When Zn2SeTe [P3m1] is calculated with Stillinger-Weber (force field), the shear modulus (Hill average) is 30.88 GPa, the Young's modulus (Hill average) is 81.48 GPa, the elastic constant C11 is 131.8 GPa, the elastic constant C12 is 62.68 GPa, the elastic constant C13 is 46.56 GPa and the elastic constant C33 is 107.6 GPa. When chalcopyrite silver gallium diselenide is calculated with PBEsol, the shear modulus (Hill average) is 18.49 GPa, the Young's modulus (Hill average) is 50.33 GPa, the elastic constant C11 is 79.20 GPa, the elastic constant C12 is 53.87 GPa and the elastic constant C13 is 52.19 GPa. Experimentally, it has a C11 of 80.1 GPa (inelastic neutron scattering), a C12 of 51.6 GPa (inelastic neutron scattering) and a C13 of 52.6 GPa (inelastic neutron scattering). We ran PET-OMat-S (machine-learned potential) on Al2 Pt1 [Fm-3m] (on the lattice of Al2Cu) and found that its shear modulus (Hill average) is 19.49 GPa, its Young's modulus (Hill average) is 56.43 GPa, its elastic constant C11 is 201.1 GPa, its elastic constant C12 is 170.6 GPa, its elastic constant C44 is 22.96 GPa and its Poisson's ratio (Hill average) is 0.448. We ran Stillinger-Weber (force field) on Cd6 S3 Se1 Te2 [P3m1] and found that its shear modulus (Hill average) is 28.43 GPa, its Young's modulus (Hill average) is 72.00 GPa, its elastic constant C11 is 87.61 GPa, its elastic constant C12 is 32.24 GPa, its elastic constant C13 is 30.67 GPa and its elastic constant C33 is 99.92 GPa. When Cd2 Se1 Te1 [R3m] is calculated with bond-order (force field), the shear modulus (Hill average) is 17.63 GPa, the Young's modulus (Hill average) is 46.62 GPa and the energy relative to the P3m1 structure is -1.03 meV/atom. We ran SevenNet-0 (machine-learned potential) on Al4 As1 P3 [R-3m] and found that its shear modulus (Hill average) is 57.92 GPa, its Young's modulus (Hill average) is 148.6 GPa, its elastic constant C11 is 188.5 GPa, its elastic constant C12 is 72.01 GPa, its elastic constant C13 is 81.37 GPa and its elastic constant C33 is 180.2 GPa. We ran PBE on NaMnO2 [C2/m] (on the lattice of NaNiO2) and found that its shear modulus (Hill average) is 75.09 GPa, its Young's modulus (Hill average) is 191.4 GPa, its Poisson's ratio (Hill average) is 0.274, its longitudinal speed of sound in a polycrystal is 7.361 km/s, its transverse speed of sound in a polycrystal is 4.106 km/s and its elastic Debye temperature is 626.6 K. When elemental silicon is calculated with SevenNet-l3i5 (machine-learned potential), the shear modulus (Hill average) is 48.17 GPa, the Young's modulus (Hill average) is 123.1 GPa, the elastic constant C11 is 141.9 GPa, the elastic constant C12 is 67.78 GPa, the elastic constant C44 is 57.41 GPa and the Poisson's ratio (Hill average) is 0.278. Experiment gives Si (Fd-3m) a shear modulus of 68.1 GPa (Voigt average of single-crystal constants), a Young's modulus of 161 GPa (polycrystal), a C11 of 165.7 GPa (single crystal, 298 K, adiabatic), a C12 of 63.9 GPa (diamond, single crystal, pure), a C44 of 80 GPa (single crystal, 300 K) and a Poisson's ratio of 0.22 (298 K).